1. VSiO3 (C2/c): r2SCAN+rVV10 calculated electronic band gap 2.02 eV
2. La₃ScO₆ (R-3, rhombohedral): G0W0 with spin-orbit coupling calculated electronic band gap 6.48 eV
3. KAg3Te2 (C2/m): HSE06 calculated electronic band gap 0.89 eV
4. Cu₂CdSiSe₂S₂ (C2, monoclinic): DD-r2SCANH with spin-orbit coupling calculated electronic band gap 1.95 eV
5. ordered Cd₀.₂₅Zn₀.₇₅Se (P-43m, cubic): DD-RSH-CAM with spin-orbit coupling calculated electronic band gap 2.61 eV; vs observed: Cd0.25Zn0.75Se (alloy, F-43m): band gap 2.46 eV (film, 15 K, photoluminescence)
6. Cs₂LiAl₃F₁₂ (R-3m, rhombohedral): DD-RSH-CAM with spin-orbit coupling calculated electronic band gap 13.95 eV
7. Cu₂ZnSiTe₂S₂ (Fmm2, orthorhombic): HSE06 calculated electronic band gap 1.01 eV
8. BaPb3Te4 (Cmmm): HSE06 calculated electronic band gap 1.49 eV
9. ordered Mg₀.₅Hg₀.₂₅Zn₀.₂₅Se (I-42m, tetragonal): DD-RSH-CAM with spin-orbit coupling calculated electronic band gap 2.57 eV
10. ErNi₄As₂ (P4₂/mnm, tetragonal): r2SCAN (remark: 4f levels left out) calculated electronic band gap 0.00 eV
11. Sr₂P₂S₆ (P2₁/c, monoclinic): HSE06 calculated electronic band gap 4.27 eV
12. Hf₂ZrGeO₈ (I-42m, tetragonal): DD-RSH-CAM with spin-orbit coupling calculated electronic band gap 7.10 eV